Simulation summary

Crystal  Symmetry  Case  Theory  Result  experimental value
InAl₂N₃  P3m1, #156  uniaxial ε_[112̄0] = +3%, ε_⊥ = 0  PET-OMat-S (machine-learned potential)  elastic strain energy 9.803 meV/atom; σ_uniaxial (tensile > 0) 8.216 GPa  -
L12 Pt₃Zn  Pm3̄m, #221  -  PBEsol  volume 15 Å³/atom  volume 14.75 Å³/atom (diffraction)
perovskite-type LaRh₃B  -  uniaxial ε_[001] = +2.25%, ε_⊥ = 0  PBEsol  lowest optical phonon frequency at Γ (imaginary shown as negative) 76.31 cm-1  -
K₃BrI₂  P3̄m1, #164  -  WC  average electron effective mass 0.35 m0  -